Simulation summary

InGa3S4 (P3m1) by optB88-vdW => calculated minimum direct energy gap 1.163 eV
Co (Im-3m) by EAM (force field) (remark: doubtful: the cell is unstable against strain in DFT) => compression modulus 203 GPa; vs lab value: Co (P63/mmc): bulk modulus = 181.5 GPa
BiMn2SbO6 (R3), spins ferromagnetic by DFT-PBEsol => unit-cell parameter a 5.519 Å, unit-cell parameter c 13.72 Å, ρ 7.388 g/cm3, mean nearest-neighbor separation 2.017 Å
wurtzite GaP, [11-20] axis strained uniaxially by +2.4% by GW (G0W0@LDA) => calculated E_gap 1.82 eV; vs lab value: GaP (P63mc): band gap = 2.19 eV (nanostructure, film, 10 K, photoluminescence excitation)
cubic Mg₄TiSnO₈ (F-43m, No. 216), +1.5% [110]/[001] shear strain by DFT-r2SCAN => mean nearest-neighbor separation 1.945 Å, shortest Mg–neighbor distance in the first coordination shell 2.044 Å, maximum first-shell bond length around magnesium 2.112 Å
L21 Ni₂CuSn by DFT-PBE => E_form -0.14 eV atom⁻¹
YSc2N3 (P2/m) by DFT-r2SCAN => hole eff. mass (directional harmonic avg.) 0.353 mₑ
tetragonal Pb₂ZrTaO₆ (P4/mmm, No. 123) by WC => atomic volume 13.8 A^3/atom
tetragonal MnGa₂Se₄ (I-42m, No. 121) by SevenNet-0 (machine-learned potential) => atomic volume 25.5 A^3/atom; vs lab value: MnGa2Se4 (I-4): volume = 24.76 Å³/atom (diffraction)
tetragonal BiAsO₄ (P-4m2, No. 115) by PET-OMAD-S (machine-learned potential) (remark: without LO-TO splitting) => highest-frequency Γ mode without LO–TO splitting 569 1/cm
orthorhombic RbAgCrO₃ (Pnma, No. 62) by PBE+U => unit-cell parameter a 8.468 Å, b-axis lattice constant 4.060 Å, unit-cell parameter c 11.09 Å
trigonal Ga₂AlN₃ (P3m1, No. 156), under 6 GPa by PW91 => calculated minimum direct energy gap 2.701 eV; vs lab value: Ga2AlN3 (alloy, P63mc): band gap = 4.09 eV (film, photoluminescence peak)